Calculated properties

When ScCo2Sn in Fm-3m (at 15 GPa) is calculated with PBEsol, the N(E) within ~0.2 eV of EF is 0.389 states/eV per atom, the Fermi velocity averaged over the Fermi surface is 3.884 10⁵ m/s, the spin polarization P close to the Fermi level is 66.42 % and the maximum local spin moment is 0.588 Bohr magnetons. Experiment gives ScCo2Sn (Fm-3m) at ambient pressure an ordered moment of 0.55 μB (for Co, magnetization at 5 K).
When In2AlBi3 in No. 8 is calculated with PBEsol, the N(E) within ~0.2 eV of EF is 0.421 states/eV per atom.
When TaAgInSn in Pmmm is calculated with OFR2, the N(E) within ~0.2 eV of EF is 0.642 states/eV per atom and the Fermi velocity averaged over the Fermi surface is 4.373 10⁵ m/s.
When Pt2AgZn in No. 123 is calculated with r²SCAN, the N(E) within ~0.2 eV of EF is 0.305 states/eV per atom, the unscreened plasma energy averaged over polarisation directions is 7.466 eV, the intraband plasma frequency ωp (E ∥ ab) is 7.778 eV, the c-axis Drude plasma frequency is 6.801 eV, the orientationally averaged ρλ figure of merit is 9.308 10⁻¹⁶ Ω m² and the ρλ figure of merit for basal-plane transport is 8.308 10⁻¹⁶ Ω m².
We ran r²SCAN on In5PSb4 in No. 160 (+3% biaxial strain parallel to (0001), zero out-of-plane strain) and found that its N(E) within ~0.2 eV of EF is 0.051 states/eV per atom, its ΔE vs. the undeformed cell is 19.45 meV/atom and its mean in-plane normal stress in the tension-positive convention is 2.908 GPa.
We ran PBEsol on YHfAl in P4/nmm and found that its N(E) within ~0.2 eV of EF is 1.049 states/eV per atom, its VRH shear modulus G is 29.06 GPa, its modulus of elasticity (Hill average) is 76.99 GPa, its c11 is 100.4 GPa, its c12 is 69.78 GPa and its c13 is 51.37 GPa.
We ran HSE06 on Ti2Cr in Cmcm (at 8 GPa) and found that its N(E) within ~0.2 eV of EF is 0.857 states/eV per atom.
We ran r²SCAN on CdSnAsSb in No. 160 and found that its N(E) within ~0.2 eV of EF is 0.038 states/eV per atom.
When MnFe2Si in Fm-3m is calculated with MS2, the N(E) within ~0.2 eV of EF is 0.817 states/eV per atom, the Fermi velocity averaged over the Fermi surface is 1.615 10⁵ m/s, the spin polarization P close to the Fermi level is 99.94 % and the maximum local spin moment is 2.334 Bohr magnetons.
When Cr3Si-type Nb3Rh is calculated with optB88-vdW, the N(E) within ~0.2 eV of EF is 0.822 states/eV per atom.
We ran LDA on CoNiCd2 in No. 123 and found that its N(E) within ~0.2 eV of EF is 1.253 states/eV per atom, its Fermi velocity averaged over the Fermi surface is 2.263 10⁵ m/s, its spin polarization P close to the Fermi level is -69.06 % and its maximum local spin moment is 1.182 Bohr magnetons.
We ran r²SCAN+rVV10 on PdAl4Si in No. 123 and found that its N(E) within ~0.2 eV of EF is 0.294 states/eV per atom.
When MgPtSi in No. 129 (at the lattice parameters of MgNiSi) is calculated with LDA, the N(E) within ~0.2 eV of EF is 0.347 states/eV per atom.
We ran rVV10 on Hf2PtTe6 in P-3m1 and found that its N(E) within ~0.2 eV of EF is 0.280 states/eV per atom, its VRH shear modulus G is 20.73 GPa, its modulus of elasticity (Hill average) is 51.81 GPa, its c11 is 89.04 GPa, its c12 is 24.54 GPa and its c13 is 18.04 GPa.
We ran r²SCAN on CaInN in No. 129 (at the lattice parameters of SrInN) and found that its N(E) within ~0.2 eV of EF is 0.138 states/eV per atom.
We ran LDA on Ta4Ti2C3 in No. 156 and found that its N(E) within ~0.2 eV of EF is 0.744 states/eV per atom.
When CrB-type ScSi (-3% strain applied along the [010] axis) is calculated with HSE06, the N(E) within ~0.2 eV of EF is 0.404 states/eV per atom, the Fermi velocity averaged over the Fermi surface is 5.586 10⁵ m/s, the ΔE vs. the undeformed cell is 13.08 meV/atom and the uniaxial normal stress (compression negative) is -8.044 GPa.
We ran r²SCAN+rVV10 on Cr2AlB in No. 194 (-1.6% strain applied along the [11-20] axis) and found that its N(E) within ~0.2 eV of EF is 0.811 states/eV per atom, its ΔE vs. the undeformed cell is 2.397 meV/atom and its uniaxial normal stress (compression negative) is -4.196 GPa.
We ran optB86b-vdW on cubic Mn3Ga in Fm-3m and found that its N(E) within ~0.2 eV of EF is 1.135 states/eV per atom, its Fermi velocity averaged over the Fermi surface is 1.495 10⁵ m/s and its maximum local spin moment is 2.613 Bohr magnetons. Experiment gives Mn3Ga (I4/mmm) an ordered moment of 3 μB (powder, for Mn, neutron diffraction).
When Zr2Si in No. 140 is calculated with LDA, the N(E) within ~0.2 eV of EF is 0.545 states/eV per atom.
When SrNiAu2 in R3m is calculated with HSE06, the N(E) within ~0.2 eV of EF is 0.343 states/eV per atom and the Fermi velocity averaged over the Fermi surface is 7.807 10⁵ m/s.
We ran PBEsol on BaAgBr6 in R-3m and found that its N(E) within ~0.2 eV of EF is 0.349 states/eV per atom, its VRH shear modulus G is 8.28 GPa, its modulus of elasticity (Hill average) is 21.98 GPa, its c11 is 24.86 GPa, its c12 is 12.55 GPa and its c13 is 22.43 GPa.
We ran PBEsol on Sr2CuI6 in No. 12 and found that its N(E) within ~0.2 eV of EF is 0.372 states/eV per atom, its spin polarization P close to the Fermi level is -49.98 % and its maximum local spin moment is 0.304 Bohr magnetons.
When TiWGe2Si2 in No. 5 is calculated with HSE06, the N(E) within ~0.2 eV of EF is 0.194 states/eV per atom.
We ran PBEsol on Nb3Mo3RuIr in No. 25 and found that its N(E) within ~0.2 eV of EF is 0.968 states/eV per atom, its VRH shear modulus G is 105.6 GPa, its modulus of elasticity (Hill average) is 279.5 GPa, its ν (Hill average) is 0.323, its vL (polycrystal) is 5.983 km s⁻¹ and its polycrystalline transverse sound velocity is 3.058 km s⁻¹.
We ran HSE06 on PdAgN2 in R-3m (on the lattice of PdAgO2) and found that its N(E) within ~0.2 eV of EF is 0.782 states/eV per atom and its Fermi velocity averaged over the Fermi surface is 2.809 10⁵ m/s.
We ran WC on ZrGe in Fm-3m and found that its N(E) within ~0.2 eV of EF is 0.258 states/eV per atom and its Fermi velocity averaged over the Fermi surface is 4.574 10⁵ m/s.
We ran r²SCAN+SOC on GaAl3PSb3 in No. 160 and found that its N(E) within ~0.2 eV of EF is 0.021 states/eV per atom.
When YV2Al4 in No. 139 (at the lattice parameters of YNb2Al4) is calculated with HSE12s, the N(E) within ~0.2 eV of EF is 0.475 states/eV per atom.
When BaPdZn2 in No. 166 is calculated with LDA, the N(E) within ~0.2 eV of EF is 0.601 states/eV per atom and the Fermi velocity averaged over the Fermi surface is 4.963 10⁵ m/s.
We ran LDA on Ru2O3 in No. 15 and found that its N(E) within ~0.2 eV of EF is 0.697 states/eV per atom.
When SrCuO2 in No. 63 (strained +3.6% in shear between [010] and [001]) is calculated with BLYP, the N(E) within ~0.2 eV of EF is 0.173 states/eV per atom.